{"compound": "6R-calcium disilicide", "method": "vdW-DF", "formation energy [eV atom⁻¹]": -0.42, "experimental value": "formation enthalpy = -113.4 kJ/mol, or -0.3918 eV/atom (6-layer polytype, powder, 298 K, Knudsen effusion mass spectrometry and microbalance)"}
{"compound": "Cu₂SeI₂", "space_group": "Pmmm, No. 47", "method": "DFT-LDA", "formation energy [eV atom⁻¹]": -0.12}
{"compound": "Sn7SSe3Te3", "space_group": "Cm", "method": "r2SCAN meta-GGA", "formation energy [eV atom⁻¹]": -0.33}
{"compound": "AgS4Br", "space_group": "I41/a", "method": "PET-OMat-S (machine-learned potential)", "remark": "doubtful: it relaxed to a cell whose proportions differ from the given one's by over 8%", "formation energy [eV atom⁻¹]": 0.26}
{"compound": "HgCdZn₂Te₄", "space_group": "Cm, No. 8", "method": "PET-OMat-S (machine-learned potential)", "formation energy [eV atom⁻¹]": -0.38}
{"compound": "TaNb3", "space_group": "Pm-3n", "method": "revPBE", "formation energy [eV atom⁻¹]": 0.05}
{"compound": "MoSnS4", "space_group": "P-4m2", "method": "MACE-MPA-0 (machine-learned potential)", "remark": "doubtful", "formation energy [eV atom⁻¹]": -0.18}
{"compound": "MoTiC₂", "space_group": "R3̄m, No. 166", "method": "GGA-PBEsol", "formation energy [eV atom⁻¹]": -0.53}
{"compound": "MgZnO2", "space_group": "Pmn21", "method": "GGA-PBE", "formation energy [eV atom⁻¹]": -2.02}
{"compound": "Ni₂CoMn₂", "space_group": "I4mm, No. 107", "method": "MACE-MPA-0 (machine-learned potential)", "formation energy [eV atom⁻¹]": 0.01}
{"compound": "zirconium monosilicide", "space_group": "Cmmm, No. 65", "method": "GGA-PBE", "formation energy [eV atom⁻¹]": -0.57, "experimental value": "ZrSi (phase not stated): formation enthalpy = -155 kJ/mol, or -0.802 eV/atom (298 K)"}
{"compound": "CrMoCa₂O₆", "space_group": "P4/mmm, No. 123", "method": "PBE+U", "formation energy [eV atom⁻¹]": -2.66}
{"compound": "C14 Fe₂Ti", "method": "GGA-PBE", "formation energy [eV atom⁻¹]": -0.29, "experimental value": "formation enthalpy = -87.446 kJ/mol, or -0.30211 eV/atom (298 K)"}
{"compound": "Hf2Sn2S7Te", "space_group": "Cm", "method": "LAK", "remark": "doubtful: it includes the strain energy of another functional's geometry", "formation energy [eV atom⁻¹]": -1.02}
{"compound": "ZnCd₂Mg₃Se₆", "space_group": "P1, No. 1", "system": "P1 order with 60% unlike pairs", "method": "SevenNet-0+D3(BJ) (machine-learned potential)", "formation energy [eV atom⁻¹]": -0.91}
{"compound": "PbZnZr₄C₂", "space_group": "P6̄m2, No. 187", "method": "GGA-PBE", "formation energy [eV atom⁻¹]": -0.67}
{"compound": "Nb₄AsP₃", "space_group": "C2, No. 5", "method": "GGA-PBEsol", "formation energy [eV atom⁻¹]": -1.01}
{"compound": "SnZrCl₈", "space_group": "P2, No. 3", "method": "PET-OMAD-S+D3(BJ) (machine-learned potential)", "formation energy [eV atom⁻¹]": -1.47}
{"compound": "MgBaOSe", "space_group": "Pm, No. 6", "method": "r2SCAN meta-GGA", "remark": "doubtful: it includes the strain energy of another functional's geometry", "formation energy [eV atom⁻¹]": -2.24}
{"compound": "MgAgHBr₂", "space_group": "Pmmm, No. 47", "method": "DFT-LDA", "formation energy [eV atom⁻¹]": -0.75}
{"compound": "HfTi₂BaO₆", "space_group": "P4/mmm, No. 123", "method": "GGA-PBE", "formation energy [eV atom⁻¹]": -2.69}
{"compound": "MgHfO3", "space_group": "R3c", "method": "DFT-LDA", "remark": "doubtful: it includes the strain energy of another functional's geometry", "formation energy [eV atom⁻¹]": -3.50}
{"compound": "Pd₂LaGe₂", "space_group": "I4/mmm, No. 139", "method": "r2SCAN meta-GGA", "formation energy [eV atom⁻¹]": -0.90}
{"compound": "AuCs₃Te", "space_group": "P6₃/mmc, No. 194", "method": "GGA-PBEsol", "formation energy [eV atom⁻¹]": -0.42}
{"compound": "B₂NP", "space_group": "R3m, No. 160", "method": "PET-MAD-S 1.6 (machine-learned potential)", "formation energy [eV atom⁻¹]": -0.33}
{"compound": "TiSnBa₂O₆", "space_group": "Fm3̄m, No. 225", "method": "DFT-LDA", "remark": "doubtful: it includes the strain energy of another functional's geometry", "formation energy [eV atom⁻¹]": -3.06}
{"compound": "MoW₂TaSe₈", "space_group": "Pmm2, No. 25", "method": "rSCAN", "remark": "doubtful: it includes the strain energy of another functional's geometry", "formation energy [eV atom⁻¹]": -0.72}
{"compound": "NiLaGe", "space_group": "P2₁/c, No. 14", "method": "GGA-PBE", "formation energy [eV atom⁻¹]": -0.70}
{"compound": "GaBP2", "space_group": "P3m1", "method": "GGA-PBEsol", "formation energy [eV atom⁻¹]": -0.15}
{"compound": "SbB2As3", "space_group": "P-6m2", "method": "PBE+D3", "remark": "doubtful: it includes the strain energy of another functional's geometry", "formation energy [eV atom⁻¹]": 0.40}
{"compound": "TiAl₂SrO₆", "space_group": "I4̄2m, No. 121", "method": "MACE-MPA-0+D3(BJ) (machine-learned potential)", "formation energy [eV atom⁻¹]": -3.04}
{"compound": "AlYB₂N₄", "space_group": "R3m, No. 160", "method": "PET-OMAD-S (machine-learned potential)", "formation energy [eV atom⁻¹]": -0.74}